{"formula": "TaNi15Cu4", "sg": "P4/mmm", "xc": "r2SCAN", "volume [Å³/atom]": 11}
{"formula": "Ti4NiAu", "sg": "P4/mmm", "xc": "r2SCAN", "volume [Å³/atom]": 16}
{"formula": "Rb2Ag2GeSe4", "sg": "No. 70", "xc": "r²SCAN+rVV10", "volume [Å³/atom]": 29}
{"formula": "YPd12Bi3", "sg": "No. 123", "xc": "r2SCAN", "volume [Å³/atom]": 17}
{"formula": "CdI2 (cadmium(II) iodide)", "sg": "No. 156", "expt.": "CdI2 (R-3m): volume 35.47 Å³/atom (diffraction)", "xc": "r²SCAN+rVV10", "volume [Å³/atom]": 36}
{"formula": "C14H13BrN2PdS", "sg": "P-1", "xc": "r²SCAN+rVV10", "volume [Å³/atom]": 11}
{"formula": "Tl3PmTb2S6", "sg": "C2/m", "xc": "r²SCAN+rVV10", "volume [Å³/atom]": 26}
{"formula": "La11Pt4In9", "sg": "No. 65", "xc": "r2SCAN", "volume [Å³/atom]": 28}
{"formula": "KCo(HCO2)3 (potassium cobalt formate)", "sg": "No. 182", "expt.": "volume 12.82 Å³/atom (293 K, diffraction)", "xc": "r²SCAN+U", "volume [Å³/atom]": 13}
{"formula": "Mg5Pd2Sn2", "sg": "No. 64", "xc": "r2SCAN", "volume [Å³/atom]": 21}
{"formula": "CrRh2Pt", "sg": "No. 123", "xc": "r2SCAN", "volume [Å³/atom]": 14}
{"formula": "Rb2ZrBi2", "sg": "No. 72", "xc": "r²SCAN+rVV10", "volume [Å³/atom]": 45}
{"formula": "CoNi7", "sg": "No. 225", "xc": "r2SCAN", "volume [Å³/atom]": 11}
{"formula": "Zr2TiGe2", "sg": "P4/mbm", "xc": "r2SCAN", "volume [Å³/atom]": 19}
{"formula": "C8H10Br2CdN6O2", "sg": "No. 2", "xc": "r²SCAN+rVV10", "volume [Å³/atom]": 11}
{"formula": "Y8NiAu2", "sg": "No. 12", "xc": "r2SCAN", "volume [Å³/atom]": 27}